Computed values

Compound  Symmetry  Functional  Remark  Result  measured
Mo2RhIr  Pmm2, No. 25  r2SCAN  metallic, and in good metals electrons carry most of the heat  κe at 300 K (Wiedemann–Franz, PBEsol) 68 W m⁻¹ K⁻¹; bulk-to-shear modulus ratio 1.92; longitudinal speed of sound 6.15 km s⁻¹; transverse acoustic velocity 3.41 km s⁻¹; Debye sound velocity vD 3.80 km s⁻¹; T_Debye 463 K; amorphous limit of the lattice thermal conductivity 1.2 W m⁻¹ K⁻¹  -
La2MgZn  P4/mmm  r2SCAN  metallic, and in good metals electrons carry most of the heat  κe at 300 K (Wiedemann–Franz, PBEsol) 15 W m⁻¹ K⁻¹; bulk-to-shear modulus ratio 1.87; longitudinal speed of sound 3.62 km s⁻¹; transverse acoustic velocity 2.02 km s⁻¹; Debye sound velocity vD 2.25 km s⁻¹; T_Debye 219 K; amorphous limit of the lattice thermal conductivity 0.45 W m⁻¹ K⁻¹  -
MoPt4  I4/m, No. 87  r2SCAN  metallic, and in good metals electrons carry most of the heat  electronic thermal conductivity κe at 300 K estimated using the Wiedemann-Franz law 27 W m⁻¹ K⁻¹; bulk-to-shear modulus ratio 2.46; longitudinal speed of sound 4.79 km s⁻¹; transverse acoustic velocity 2.46 km s⁻¹; Debye sound velocity vD 2.76 km s⁻¹; T_Debye 331 K; amorphous limit of the lattice thermal conductivity 0.88 W m⁻¹ K⁻¹  -
NiRhCu6  P4/mmm  r2SCAN  metallic, and in good metals electrons carry most of the heat  electronic thermal conductivity κe at 300 K estimated using the Wiedemann-Franz law 98 W m⁻¹ K⁻¹; bulk-to-shear modulus ratio 3.70; longitudinal speed of sound 5.08 km s⁻¹; transverse acoustic velocity 2.26 km s⁻¹; Debye sound velocity vD 2.55 km s⁻¹; T_Debye 335 K; amorphous limit of the lattice thermal conductivity 1.0 W m⁻¹ K⁻¹  -
InSnTe2  R-3m  r2SCAN+rVV10  metallic, and in good metals electrons carry most of the heat  charge-carrier thermal conductivity LσT at 300 K calculated with r²SCAN 12 W m⁻¹ K⁻¹; bulk-to-shear modulus ratio 2.81; longitudinal speed of sound 3.25 km s⁻¹; transverse acoustic velocity 1.60 km s⁻¹; Debye sound velocity vD 1.79 km s⁻¹; T_Debye 171 K; amorphous limit of the lattice thermal conductivity 0.37 W m⁻¹ K⁻¹  Sn0.5In0.5Te (alloy, Fm-3m): Debye temperature = 165.9 K (doped, calorimetric, T^3 term of the low-temperature heat capacity)
SrScPt2Ga2  P-3m1, No. 164  r2SCAN  metallic, and in good metals electrons carry most of the heat  electronic thermal conductivity κe at 300 K estimated using the Wiedemann-Franz law 32 W m⁻¹ K⁻¹; bulk-to-shear modulus ratio 2.82; longitudinal speed of sound 3.81 km s⁻¹; transverse acoustic velocity 1.87 km s⁻¹; Debye sound velocity vD 2.10 km s⁻¹; T_Debye 228 K; amorphous limit of the lattice thermal conductivity 0.56 W m⁻¹ K⁻¹  -
Co2Pd2AsP  P4mm  r2SCAN  metallic, and in good metals electrons carry most of the heat  electronic thermal conductivity κe at 300 K estimated using the Wiedemann-Franz law 27 W m⁻¹ K⁻¹; bulk-to-shear modulus ratio 2.85; longitudinal speed of sound 5.36 km s⁻¹; transverse acoustic velocity 2.62 km s⁻¹; Debye sound velocity vD 2.95 km s⁻¹; T_Debye 372 K; amorphous limit of the lattice thermal conductivity 1.1 W m⁻¹ K⁻¹  -
Ta4GaAlC2  P-6m2, No. 187  r2SCAN  metallic, and in good metals electrons carry most of the heat  electronic thermal conductivity κe at 300 K estimated using the Wiedemann-Franz law 46 W m⁻¹ K⁻¹; bulk-to-shear modulus ratio 1.67; longitudinal speed of sound 5.54 km s⁻¹; transverse acoustic velocity 3.20 km s⁻¹; Debye sound velocity vD 3.55 km s⁻¹; T_Debye 436 K; amorphous limit of the lattice thermal conductivity 1.1 W m⁻¹ K⁻¹  -
HfNi6Sb  P4/mmm, No. 123  r2SCAN  metallic, and in good metals electrons carry most of the heat  electronic thermal conductivity κe at 300 K estimated using the Wiedemann-Franz law 25 W m⁻¹ K⁻¹; bulk-to-shear modulus ratio 2.17; longitudinal speed of sound 5.38 km s⁻¹; transverse acoustic velocity 2.87 km s⁻¹; Debye sound velocity vD 3.21 km s⁻¹; T_Debye 411 K; amorphous limit of the lattice thermal conductivity 1.1 W m⁻¹ K⁻¹  -
Sc8As4PS3  R-3m, No. 166  r2SCAN  metallic, and in good metals electrons carry most of the heat  electronic thermal conductivity κe at 300 K estimated using the Wiedemann-Franz law 43 W m⁻¹ K⁻¹; bulk-to-shear modulus ratio 1.43; longitudinal speed of sound 6.64 km s⁻¹; transverse acoustic velocity 3.99 km s⁻¹; Debye sound velocity vD 4.41 km s⁻¹; T_Debye 490 K; amorphous limit of the lattice thermal conductivity 1.1 W m⁻¹ K⁻¹  -
CaRhAg  Imma, No. 74  r2SCAN  metallic, and in good metals electrons carry most of the heat  electronic thermal conductivity κe at 300 K estimated using the Wiedemann-Franz law 18 W m⁻¹ K⁻¹; bulk-to-shear modulus ratio 2.56; longitudinal speed of sound 4.54 km s⁻¹; transverse acoustic velocity 2.30 km s⁻¹; Debye sound velocity vD 2.58 km s⁻¹; T_Debye 286 K; amorphous limit of the lattice thermal conductivity 0.71 W m⁻¹ K⁻¹  -
Pd5CdP  P4/mmm, No. 123  r2SCAN  metallic, and in good metals electrons carry most of the heat  electronic thermal conductivity κe at 300 K estimated using the Wiedemann-Franz law 71 W m⁻¹ K⁻¹; bulk-to-shear modulus ratio 3.05; longitudinal speed of sound 4.77 km s⁻¹; transverse acoustic velocity 2.28 km s⁻¹; Debye sound velocity vD 2.56 km s⁻¹; T_Debye 306 K; amorphous limit of the lattice thermal conductivity 0.84 W m⁻¹ K⁻¹  -